With GGA-PBEsol, we obtain for AgSnAs (P4$_2$/mmc) a bulk modulus K of 51 GPa.

With GGA-PBEsol, we obtain for ordered In$_{0.8}$Ga$_{0.2}$P$_{0.6}$Sb$_{0.4}$ (R3m) (+0.75% isotropic strain within the (0001) plane) an a-axis lattice constant of 4.303 Å, a c of 52.64 Å, a volumetric mass density of 5.107 g cm⁻³, an average nearest-neighbor distance of 2.581 Å, a d$_{min}$(Sb–first shell) of 2.644 Å and a longest Sb bond length in the first coordination shell of 2.812 Å.

Calculations on hcp copper (-1.2% isotropic strain within the (11-20) plane) with WC yield a V/N of 11.4 Å3/atom. In the lab, unstrained Cu (Fm-3m) shows a volume of 11.60 Å³/atom (diffraction).

With LDA, we obtain for Zn2C (Fm-3m) a bulk modulus K of 163 GPa.

Calculations on ordered InGa$_{0.5}$Al$_{0.5}$S$_3$ (P-6m2) with PBE+D3(BJ) yield a ΔH$_f$ of -0.79 eV per atom.

With PET-OMat-S (machine-learned potential), we obtain for TaSiC$_2$ (P3m1) a lowest optical phonon frequency at Γ (imaginary shown as negative) of 44.95 cm^-1.

Calculations on ordered Na$_{0.5}$Li$_{0.5}$AlSe$_2$ (C222$_1$) with PET-OMat-S (machine-learned potential) yield a V/N of 26.4 Å3/atom.

Calculations on WNbO$_4$ (P2$_1$/c) with MACE-MPA-0 (machine-learned potential) (remark: doubtful: it relaxed to a cell whose proportions differ from the given one's by over 8%) yield a V/N of 12.8 Å3/atom.